Computed values

Task: estimate the r2SCAN+rVV10 result for Zn2SiSe4 (I-4).
Answer: V/N 22.8 Å3/atom

Q: What does r2SCAN meta-GGA give for LiLa(CN₂)₂ (P2₁/m)?
A: The V/N is 12.8 Å3/atom.

Task: estimate the r2SCAN meta-GGA result for CaPdSn (Pnma).
Answer: V/N 22.7 Å3/atom

Experimentally, VPd2 (Immm) has a volume of 14.18 Å³/atom (diffraction).
Q: What does r2SCAN meta-GGA give for VPd₂ (Immm)?
A: The V/N is 14.4 Å3/atom.

Q: What does r2SCAN meta-GGA give for Zr₄Co₇Ga₆ (Im3̄m)?
A: The V/N is 14.7 Å3/atom.

Task: estimate the r2SCAN meta-GGA result for Sc₂₂Ge₂₀B (I4mm) (without spin polarization).
Answer: V/N 19.0 Å3/atom

Q: What does r2SCAN+rVV10 give for TbRhSb (Pnma)?
A: The V/N is 21.0 Å3/atom.

Task: estimate the r2SCAN meta-GGA result for MnCo3Ge2 (P-3m1).
Answer: V/N 11.7 Å3/atom

Task: estimate the HSE06 hybrid DFT result for La15BiGa16O48 (R32).
Answer: V/N 11.7 Å3/atom

Q: What does r2SCAN meta-GGA give for Os3PtAl4 (P4/mmm)?
A: The V/N is 13.6 Å3/atom.

Task: estimate the HSE06+D3 result for Ca₅In₂Sb₆ (Pbam).
Answer: V/N 28.6 Å3/atom

Q: What does r2SCAN+rVV10 give for Sm16YbZn7Sb32 (I-42m)?
A: The V/N is 27.3 Å3/atom.

Task: estimate the r2SCAN+rVV10 result for Cd2ZnS3 (Cmc21).
Answer: V/N 23.0 Å3/atom

Q: What does r2SCAN+rVV10 give for HoBiS₃ (R3c)?
A: The V/N is 25.9 Å3/atom.

Task: estimate the r2SCAN meta-GGA result for La₄Co₂Sn₅ (Amm2).
Answer: V/N 28.6 Å3/atom

Q: What does r2SCAN meta-GGA give for NaSrAu₂In₂ (Pmn2₁)?
A: The V/N is 24.9 Å3/atom.

Q: What does r2SCAN meta-GGA give for La₄CoSn₈ (Pmm2)?
A: The V/N is 28.3 Å3/atom.

Q: What does r2SCAN meta-GGA give for Sr₅Fe₅O₁₄ (C2/m)?
A: The V/N is 11.9 Å3/atom.

Task: estimate the r2SCAN+rVV10 result for antimony nitride (Pnma) (without spin polarization).
Answer: V/N 18.9 Å3/atom

Q: What does r2SCAN meta-GGA give for LiBa₃N (C2/m) (without spin polarization)?
A: The V/N is 40.9 Å3/atom.

Task: estimate the r2SCAN meta-GGA result for PrMgIn (P6̄2m).
Answer: V/N 27.6 Å3/atom

Q: What does r2SCAN meta-GGA give for IrSi₂ (Fm3̄m)?
A: The V/N is 15.2 Å3/atom.

Task: estimate the r2SCAN+rVV10 result for RbIn3S5 (P2/m).
Answer: V/N 24.5 Å3/atom

Task: estimate the r2SCAN+D4 result for SiSeS (P2₁/c).
Answer: V/N 25.3 Å3/atom